DFT results

GGA-PBEsol run on NiAsTe in Pmn21 finished: D(E) averaged from about 0.2 eV below to about 0.2 eV above E_F = 0.510 states/eV per atom, Hill shear modulus = 46.06 GPa, Hill-averaged Young's modulus = 120.8 GPa, Poisson's ratio (Voigt–Reuss–Hill average) = 0.312, polycrystalline longitudinal elastic wave velocity v_l = 4.687 km s⁻¹, polycrystalline shear wave velocity = 2.451 km s⁻¹
BEEF-vdW run on D019 Ir3Mo finished: volume per atom = 14.8 A^3/atom [expt.: volume 14.29 Å³/atom (diffraction)]
PBEsol+D3(BJ) run on CdCl4Na2 in #65 (remark: without LO-TO splitting) finished: ω_max(Γ) = 232 cm^-1
GGA-PBEsol run on B7N4P3 in #119, under an applied pressure of 4.5 GPa (remark: without LO-TO splitting) finished: ω_max(Γ) = 1073 cm^-1
LDA run on CaCu2S4Si in #121 finished: heat of formation = -0.98 eV/atom
GGA-PBEsol run on AlInSc4 in #187, shear strain of +4.5% between the [0001] and [1-100] directions (remark: without LO-TO splitting) finished: ω_max(Γ) = 286 cm^-1
PET-OMAD-S (machine-learned potential) run on Mg3O4Zn in #215, under an applied pressure of 8 GPa finished: lattice thermal conductivity (κ_xx + κ_yy + κ_zz)/3 at room temperature = 36.91 W m-1 K-1, mean κ_lat of the monoisotopic crystal at room temperature = 39.78 W m-1 K-1
r²SCAN run on Cs2SiZn in #63 finished: direction-averaged hole mass m_h (harmonic mean) = 0.623 m_0
LDA run on AgF2Rb in #166 finished: volume per atom = 22.1 A^3/atom
GGA-PBEsol run on Au5GaSb in #123 finished: heat of formation = -0.05 eV/atom
r²SCAN run on CuIn4Rh3 in #123 finished: D(E) averaged from about 0.2 eV below to about 0.2 eV above E_F = 0.371 states/eV per atom
rVV10 run on Sb4Se3 in #166, uniaxial strain ε = +2% along [1-100] finished: strain energy per atom = 1.961 meV atom⁻¹, uniaxial tensile stress (negative in compression) = 1.058 GPa
r2SCANh+SOC run on GaO4Sb in #216 finished: computed minimum vertical band gap = 3.739 eV
PET-OMAD-S (machine-learned potential) run on BaSrAuSb in F-43m finished: Hill shear modulus = 18.75 GPa, Hill-averaged Young's modulus = 48.33 GPa, C11 = 75.36 GPa, C12 = 19.49 GPa, C44 = 14.29 GPa, Poisson's ratio (Voigt–Reuss–Hill average) = 0.289
HSE06 run on CdSe in #136 finished: computed electronic band gap = 1.67 eV [expt.: CdSe (P63mc): band gap 1.7 eV (300 K)]
GGA-PBEsol run on RaSSrTe in #160, uniaxial strain ε = +3% along [0001] finished: volume per atom = 35.6 A^3/atom
r²SCAN run on Cu2MnSe4Si in #121, lattice parameters set to Cu2CdSiSe4 values finished: largest single-site spin moment (m_max) = 4.471 Bohr magnetons
HSE06+D3(BJ) run on PtS3SnTe in #156 finished: bulk elastic modulus = 50 GPa
SCAN+rVV10 run on CuO4Sr2 in #139 finished: D(E) averaged from about 0.2 eV below to about 0.2 eV above E_F = 0.364 states/eV per atom
optB86b-vdW run on CuMg4Sc4Zn in #65 (remark: doubtful: it includes the strain energy of another functional's geometry) finished: heat of formation = -0.14 eV/atom
PBEsol+DMFT run on HfMoNb2 in #123 finished: computed electronic band gap = 0.00 eV
GGA-PBEsol run on Fe2OTe3Zn2 in #21 finished: magnetic moment = 0.00 μ_B/atom
GGA-PBEsol run on AgBaGa3 in #107 finished: (ρλ)_c = 20.84 10⁻¹⁶ Ω m², Poisson's ratio (Voigt–Reuss–Hill average) = 0.289, polycrystalline longitudinal elastic wave velocity v_l = 3.728 km s⁻¹, polycrystalline shear wave velocity = 2.031 km s⁻¹, Debye temperature derived from elastic moduli = 239.8 K
HSE12 run on trigonal BaSi2 in #164 finished: D(E) averaged from about 0.4 eV below to about 0.4 eV above E_F = 0.171 states/eV per atom